Simulation summary

| compound | symmetry | theory | remark | highest-frequency Γ mode without LO–TO splitting [1/cm] | measured |
|---|---|---|---|---|---|
| GaAlSb2 | Cm | PET-MAD-S 1.6 (machine-learned potential) | without LO-TO splitting | 263 | - |
| AgAlCl4 | C2/m | PBE+D3(BJ) | without LO-TO splitting | 404 | - |
| Fe$_2$CoPd | P4/mmm | SevenNet-0 (machine-learned potential) | without LO-TO splitting | 249 | - |
| CoNiGeSi | P2$_1$/m | SevenNet-0 (machine-learned potential) | without LO-TO splitting | 343 | - |
| Rb$_4$PCl | Pmn2$_1$ | PET-OMat-S (machine-learned potential) | without LO-TO splitting | 157 | - |
| Ni3In2Sb2 | C2/m | PET-OMat-S (machine-learned potential) | without LO-TO splitting | 239 | - |
| ordered In$_{0.4}$Al$_{0.6}$P$_{0.4}$As$_{0.6}$ | R3m | DFT-PBE | without LO-TO splitting | 423 | - |
| PdNiSi$_2$ | Pmm2 | DFT-PBEsol | without LO-TO splitting | 392 | - |
| ordered Cd$_{0.75}$Hg$_{0.25}$S$_{0.5}$Se$_{0.5}$ | Cm | PET-OMAD-S+D3(BJ) (machine-learned potential) | without LO-TO splitting | 288 | - |
| AgCuIn$_4$ | I422 | MACE-MPA-0 (machine-learned potential) | without LO-TO splitting | 160 | - |
| ordered Cd$_{0.2}$Zn$_{0.8}$S | R3m | PET-OMAD-S+D3(BJ) (machine-learned potential) | without LO-TO splitting | 362 | - |
| CrVO$_4$ | I4$_1$md | DFT-PBE | without LO-TO splitting | 697 | CrVO4 (Cmcm): highest zone-centre phonon = 930 cm⁻¹ (powder, Raman spectroscopy) |
| Zr3Ta2C5 | R-3m | DFT-PBE | without LO-TO splitting | 655 | - |
| Ni$_2$Al$_5$ | R$\bar{3}$m | EAM (force field) | without LO-TO splitting | 350 | - |
| Au$_4$N$_3$F$_3$ | C2 | PET-MAD-S 1.6 (machine-learned potential) | without LO-TO splitting | 639 | - |
| Li$_2$AgCd | F$\bar{4}$3m | DFT-PBEsol | without LO-TO splitting | 353 | - |